Simulation summary

When tetragonal VWNi₆ intermetallic in P4/mmm is calculated with r2SCAN, the enthalpy of formation is -0.1 eV atom⁻¹.
When NiAs-type palladium antimonide is calculated with r2SCAN, the second-highest principal plasma energy divided by the highest is 1, the solar absorptance α_s (flat surface) is 28 %, the luminous transmittance in daylight (10 nm film) is 29 %, the −ε_1/ε_2 at 633 nm is 1.00, the spectral reflectance at 633 nm is 73 % and the difference in %R between polarizations (λ = 633 nm) is 7 points.
We ran r2SCAN on cubic PbHfO3 in Pm-3m and found that its density is 10.21 g cm⁻³, its E_hull (compound itself excluded from the hull) is 61 meV per atom and its cohesive energy E_c is 6.26 eV atom⁻¹.
We ran r2SCAN on the (21-30) surface of Sc6RhTe2 in P-62m and found that its surface energy per unit area is 0.9 J m⁻².
We ran r2SCANh on tetragonal Ba₂HfO₄ (barium hafnium oxide) in I4/mmm and found that its high-frequency relative permittivity is 3.91, its wavenumber of the lowest optical phonon at the Γ point is 87 cm-1 and its max. Gamma-point phonon frequency (incl. LO/TO splitting) is 649 cm-1.
When Ca3GaAs3 in Pnma is calculated with r2SCAN, the maximum over directions of the r2SCAN lattice thermal conductivity (LTC) at room temperature is 3.06 W/mK.
When alpha-calcium nitride is calculated with the Bethe-Salpeter equation (on r2SCAN's bands), the BSE binding energy of the lowest singlet exciton is 0.165 eV and the energy difference ΔE between the first non-dark singlet state and the lowest singlet state is 165 meV.
When Ti2NbZn in I4/mmm is calculated with r2SCAN+rVV10, the density is 6.49 g cm⁻³, the E_hull (compound itself excluded from the hull) is 55 meV per atom, the cohesive energy E_c is 4.65 eV atom⁻¹ and the Fermi-level density of states is 1.00 per eV per atom.
We ran r2SCAN, from the optical spectrum on trigonal Nb₃W₂Mo₄ intermetallic in P-3m1 and found that its intraband plasma frequency is 6.92 eV.
When orthorhombic Cu₂SiO₃ in Cmc2₁ is calculated with r2SCAN, the bulk modulus is 67 GPa.
We ran r2SCAN on orthorhombic ZnAl₂GeN₄ in Pmn2₁ and found that its modulus of rigidity is 117 GPa and its Young's modulus is 294 GPa.
We ran r2SCAN+U on the (10-12) surface plane of hexagonal Mg₂Sn₃O₈ (magnesium tin oxide) in P6₃mc (remark: may be polar) and found that its surface energy per unit area is 1.4 J m⁻².
We ran r2SCAN+rVV10 on monoclinic Cu₂HgSnTeS₃ in Cm and found that its increase in Raman shift of the highest-energy Raman-allowed mode under a linear compression of 1% is 14.9 cm-1.
When hexagonal YFeCo₃B (yttrium iron cobalt boride) in P6/mmm is calculated with r2SCAN, the modulus of rigidity is 47 GPa and the Young's modulus is 128 GPa.
When orthorhombic ScNiCu intermetallic in Cmcm is calculated with r2SCAN, the V/N is 15 A^3/atom.
We ran r2SCAN on the (021) surface of NaLaMgWO6 in C2/m and found that its surface energy per unit area is 1.1 J m⁻².
When hexagonal ScZrPt₆ intermetallic in P6₃/mmc is calculated with r2SCAN, the net transport spin polarization along the majority-spin direction is 0.00 %, the minimum plasma energy ħω_p over all directions is 3.52 eV, the ω_p (maximum over directions) is 3.75 eV, the resistivity–mean free path product is 15.8 10⁻¹⁶ Ω m², the best-axis ρλ product is 15.0 10⁻¹⁶ Ω m² and the ρ_0λ along the worst transport axis is 16.2 10⁻¹⁶ Ω m².
We ran r2SCAN+rVV10 on monoclinic BiIn₂GaS₆ (bismuth indium gallium sulfide) in P2₁/m and found that its κ_ph,a (300 K, r2SCAN BTE) is 1.31 W/mK, its b-axis lattice thermal conductivity at room temperature from the Boltzmann transport equation with r2SCAN is 3.58 W/mK, its c-axis lattice thermal conductivity at room temperature from the Boltzmann transport equation with r2SCAN is 1.39 W/mK, its thermal-conductivity-weighted median phonon mean free path at room temperature from r2SCAN BTE calculations is 26.7 nm, its direction-averaged phonon thermal conductivity of the isotopically pure crystal at room temperature from the Boltzmann transport equation with r2SCAN is 2.11 W/mK and its Γ_4ph/Γ_total of heat-carrying phonons at room temperature (r2SCAN, BTE) is 6.3 %.
Measurements on Lu2O3 (Ia-3) find a thermal conductivity of 12.5 W/(m K) (295 K) and a thermal conductivity of 12.6 W/(m K) (bixbyite). When Lu2O3 in Ia-3 is calculated with r2SCAN, the κ_ph,a (300 K, r2SCAN BTE) is 13.79 W/mK, the b-axis lattice thermal conductivity at room temperature from the Boltzmann transport equation with r2SCAN is 13.79 W/mK, the c-axis lattice thermal conductivity at room temperature from the Boltzmann transport equation with r2SCAN is 13.79 W/mK, the thermal-conductivity-weighted median phonon mean free path at room temperature from r2SCAN BTE calculations is 158.1 nm, the direction-averaged phonon thermal conductivity of the isotopically pure crystal at room temperature from the Boltzmann transport equation with r2SCAN is 13.85 W/mK and the Γ_4ph/Γ_total of heat-carrying phonons at room temperature (r2SCAN, BTE) is 2.4 %.
We ran AMSET without the carriers' screening of phonons (r2SCAN's bands fitted to HSE06's, with spin-orbit coupling) on orthorhombic Mg₄ZnSe₅ (magnesium zinc selenide) in Cmc2₁ (temperature: 900, bands: hse06, carriers: holes, doping: 19) and found that its μ_p at 900 K from AMSET is 2 cm2/V·s, its second-best-axis μ_p at 900 K computed with AMSET is 2 cm2/V·s, its POP share of the total hole scattering rate at 900 K (pure crystal) is 94 %, its polar optical phonon scattering rate of holes in the pure crystal at 900 K is 397.1 per ps, its AMSET carrier mobility at a p-type doping level of 10¹⁹ cm⁻³ and T = 900 K is 2 cm2/V·s and its hole conductivity σ_p from AMSET (10¹⁹ holes/cm³, 900 K) is 3 S/cm.
When orthorhombic Pt₃Si is calculated with r2SCAN, the ρ_ph(300 K) along the best-conducting direction (r2SCAN) is 29.41 micro-ohm cm.
When cubic TiTa₃C₄ (titanium tantalum carbide) in Pm-3m is calculated with r2SCAN, the V/N is 11 A^3/atom.
When the (010) surface plane of orthorhombic CsSmCdSe₃ (cesium samarium cadmium selenide) in Cmcm is calculated with r2SCAN+rVV10, the surface energy per unit area is 0.3 J m⁻².
We ran ensemble Monte Carlo (on r2SCAN's valleys corrected by HSE06, with an input set by hand) on AgGaTe2 in I-42d (bands: hse06, direction: fastest, kelvin: 300, field: 20, length: 50, screening: 0.025) (remark: with an input chosen by hand) and found that its average electron velocity over the first 50 nm at 20 kV/cm is 1.87 10⁷ cm/s and its MC-simulated electron mobility μ_n along the applied field is 2500 cm2/V·s.
We ran r2SCAN on the (10-10) surface plane of hexagonal Gd₂Ru₃Al intermetallic in P6₃/mmc and found that its surface energy per unit area is 1.8 J m⁻².
When triclinic Gd₃CuO₆ (gadolinium copper oxide) in P-1 is calculated with r2SCAN+U with the gap of HSE06, with independent particles, the film extinction coefficient at 365 nm is 0.81 and the film refractive index at 365 nm is 2.39.
When trigonal AlGeTe₃ in P-31m is calculated with HSE06+D3, the net spin moment is 0.0 μB/atom.
When orthorhombic TbCoSi₂ (terbium cobalt silicide) in Cmcm is calculated with r2SCAN, the spread of the SC gap Δ(k) over the FS (r2SCAN, incl. any SOC correction) is 54 %, the clean-limit λ_L (r2SCAN, SOC-corrected where applicable) is 51 nm, the ξ_0 (clean limit, r2SCAN + any SOC correction) is 469 nm, the λ_ep⟨(ħω)²⟩ in r²SCAN, including any correction for spin–orbit coupling is 281 meV² and the α²F-weighted log-average phonon energy from r2SCAN, including any correction for SOC is 18.1 meV.
When Y3Si5 in P-62c is calculated with r2SCAN, the redness minus yellowness (a* − b*) is 2.1.
We ran r2SCAN, Reuss's bound at 300 K on monoclinic KLiZnO₂ (potassium lithium zinc oxide) in C2/m and found that its r2SCAN-calculated K_Reuss at room temperature is 60.3 GPa.
When Ta4SiC2 in Cmcm is calculated with the Boltzmann equation for a metal (on r2SCAN's electron-phonon coupling, with PBEsol's spin-orbit correction), the conduction-electron mean free path at room temperature calculated with r2SCAN plus any correction for spin-orbit interaction is 4.2 nm, the r2SCAN electron-phonon resistivity at room temperature, SOC-corrected where applicable is 66.14 micro-ohm cm, the 300 K resistivity of 8-nm-wide square nanowires from r2SCAN, corrected for spin-orbit interaction where applicable is 77.0 micro-ohm cm, the Drude relaxation time at room temperature (r2SCAN, with any spin-orbit correction) is 10.0 fs, the ratio of the largest to the smallest principal resistivity is 1.52 and the minimum eigenvalue of the electron-phonon resistivity tensor ρ_e-ph at room temperature is 53.07 micro-ohm cm.
We ran r2SCAN+U+rVV10 on orthorhombic Na₂NiO₂ (sodium nickel oxide) in Cmc2₁ and found that its enthalpy of formation is -1.3 eV atom⁻¹.